Ba2ZrTiO6 (Fm-3m) by WC => calculated E_g^dir 2.435 eV
PbZrSr₂O₆ (#225) by GGA-PBEsol => calculated E_g^dir 2.743 eV
tetragonal BiOCl (P4/nmm), at 2 GPa by HSE06@PBE => calculated E_g^dir 4.080 eV; vs expt.: BiOCl (P4/nmm) at ambient pressure: smallest direct gap = 3.5 eV (298 K, optical absorption)
Ru₄Ge₃Si (#146) by GW (G0W0 from PBE) (remark: doubtful: the step to a band edge, which was taken from another method's bands, may not hold here) => calculated E_g^dir 0.364 eV
Zr₂SrBaO₆ (#123) by HSE06@PBE => calculated E_g^dir 5.171 eV
rock-salt sodium iodide, (110) biaxial strain, ε_∥ = +2.4%, ε_⊥ = 0 by GW (G0W0 from LDA) => calculated E_g^dir 5.498 eV; vs expt.: unstrained NaI (Fm-3m): band gap = 5.9 eV (at an uncertain temperature)
lead scandium tantalum oxide (#25) by HSEsol => calculated E_g^dir 3.727 eV
AlSc₂YN₄ (#8), +1.5% (100) biaxial strain by PBE0 => calculated E_g^dir 3.135 eV
hafnium(IV) silicate (#65), same cell size and shape as GeSiO₄ by GW (G0W0 from PBE) => calculated E_g^dir 3.953 eV
potassium tetrafluorogallate (#119) by r²SCAN => calculated E_g^dir 6.332 eV
alpha-dilithium oxide by PBE0 => calculated E_g^dir 7.534 eV
InAlN2 (P3m1), +3% uniaxial strain along [0001], other dimensions held by GGA-PBEsol => calculated E_g^dir 0.421 eV; vs expt.: Al0.5In0.5N (alloy, wurtzite, P63mc): optical gap = 2.56 eV (film, sputtered on sapphire, degenerate n-type 10^20-10^21 cm-3, Burstein-Moss shifted)